Simulation summary

We ran r2SCAN+rVV10 on rhombohedral BaThO$_3$ (R3c) and found that its V/N is 18.2 Å³ per atom. Experimentally, BaThO3 (Pm-3m) has a volume of 17.98 Å³/atom (diffraction). We ran HSE on rhombohedral NaBiO$_3$ (R$\bar{3}$c) and found that its V/N is 14.6 Å³ per atom. When NaBiO3 (R-3) is measured, the volume is 14.30 Å³/atom (diffraction). We ran r2SCAN+rVV10 on Ho2Te5 (Cmcm) and found that its interlayer sliding barrier is 4.00 meV/Å² and its interlayer sliding barrier (at the harder gap if there are two) is 4.00 meV/Å². We ran r²SCAN on orthorhombic CdBe$_2$Se$_3$ (Fdd2) and found that its calculated density is 4.96 g/cm^3, its energy relative to the most stable decomposition products is 51 meV per atom and its cohesion energy is 3.54 eV per atom. We ran r²SCAN on Ga3O(NO2)3(NO3)4 (R3) and found that its incompressibility is 11 GPa. When rhombohedral RbHf$_7$N$_8$ (R$\bar{3}$m) is calculated with r²SCAN, the rigidity modulus is 116 GPa and the modulus of elasticity in tension is 294 GPa. We ran r²SCAN on perovskite NaUO$_3$ and found that its net magnetization is 0.00 μ_B/atom. When monoclinic MgPtV$_2$O$_8$ (C2/m) is calculated with r2SCAN+U, the incompressibility is 86 GPa. We ran HSE on CuC2NH2Br (P-1) and found that its computed smallest direct band-gap energy E$_g$,dir is 2.41 eV. When the NiAs-type VP (10$\bar{1}$2) surface (P6$_3$/mmc) is calculated with r²SCAN, the WF is 4.54 eV. We ran r2SCAN+rVV10 on monoclinic Pb$_{11}$In$_6$SnTe$_{12}$I$_6$ (Cm) and found that its net magnetization is 0.00 μ_B/atom. When C14 LuMg2 (P63/mmc) is calculated with r²SCAN, the computed band gap is 0.00 eV. We ran r2SCAN+rVV10 on tetragonal Ba$_4$AgSbTe$_2$ (P4/mmm) and found that its net magnetization is 0.00 μ_B/atom. We ran r²SCAN on orthorhombic Na$_{11}$Zr$_{24}$N$_{36}$ (Pmmm) and found that its net magnetization is 0.00 μ_B/atom. We ran r²SCAN on the (101) surface of Nb2O5 (C2/c) (on: cation) and found that its adsorption energy E$_{ads}$ of H$_2$O on a surface metal or metalloid cation is -0.99 eV, its adsorption energy E$_{ads}$ of NH$_3$ on a surface metal or metalloid cation is -1.32 eV and its ΔΔE_ads(H$_2$O − NH$_3$) at a metal/metalloid ion site is 0.33 eV. When triclinic Ba$_4$AgMo$_5$O$_{20}$ (P$\bar{1}$) is calculated with r2SCANh, the V/N is 16.2 Å³ per atom. We ran r2SCAN+rVV10 on tetragonal AgCd$_2$AlTe$_4$ (I$\bar{4}$2m) and found that its rigidity modulus is 15 GPa and its modulus of elasticity in tension is 41 GPa. We ran r²SCAN on the Cr3Si-type Nb$_3$Sb (310) surface and found that its WF is 3.91 eV. We ran r2SCAN+rVV10 on monoclinic Ga$_3$AsSe$_3$ (Pc) and found that its rigidity modulus is 30 GPa and its modulus of elasticity in tension is 74 GPa. We ran r2SCANh on PbLa7GaAl7O24 (P1) and found that its computed SOC-corrected band gap is 1.51 eV, its calculated density is 6.89 g/cm^3 and its energy relative to the most stable decomposition products is 36 meV per atom. When hexagonal Cs$_4$Ta$_7$Se$_{14}$ (P6$_3$/m) is calculated with r²SCAN, the net magnetization is 0.00 μ_B/atom. When hexagonal WAlCN (P6$_3$mc) is calculated with r²SCAN, the V/N is 9.4 Å³ per atom. We ran HSE06, as a correction to r2SCAN+rVV10 on the trigonal Y$_2$HgSe$_2$S$_2$ (01$\bar{1}$1) surface (P$\bar{3}$m1) (remark: about 0.6 eV more on a face of like energy) and found that its IP (HSE06, most stable facet) is 6.23 eV and its HSE06 electron affinity is 3.56 eV. We ran RPBE on the triclinic La$_{22}$YThOTe$_{46}$ (001) surface (P1) and found that its adsorption energy of atomic nitrogen at the GGA-RPBE level is 0.89 eV. We ran r2SCAN+rVV10 on orthorhombic Ge$_2$Nb$_5$S$_{10}$ (Cmcm) and found that its calculated density is 4.72 g/cm^3, its energy relative to the most stable decomposition products is 9 meV per atom, its cohesion energy is 5.39 eV per atom and its total density of states (TDOS) at E$_F$ is 0.20 per eV per atom. When CrTc9As19Te (Pm) is calculated with r2SCAN+rVV10, the rigidity modulus is 88 GPa and the modulus of elasticity in tension is 218 GPa. When monoclinic Ca$_4$Pd$_4$GeSb (C2/m) is calculated with r²SCAN, the net magnetization is 0.00 μ_B/atom. When orthorhombic Ra$_2$Ba$_2$O(O$_2$)$_3$ (Pmma) is calculated with HSE, the computed band gap is 4.00 eV. We ran r²SCAN on the cubic MnCu$_3$ (100) surface (Pm$\bar{3}$m) and found that its surface energy is 1.57 J/m2. When the trigonal Al$_8$P$_6$Te$_3$ (11$\bar{2}$0) surface (P3m1) is calculated with r²SCAN, the ionisation energy is 4.98 eV. When monoclinic AgHg$_2$AlO$_4$ (P2/c) is calculated with GGA-PBEsol, the calculated density is 8.05 g/cm^3 and the energy relative to the most stable decomposition products is 130 meV per atom. We ran r2SCAN+rVV10 on the hexagonal Mg$_4$Zn$_2$As$_2$Te$_3$ (10$\bar{1}$2) surface (P6$_3$/mmc) and found that its surface energy is 0.73 J/m2.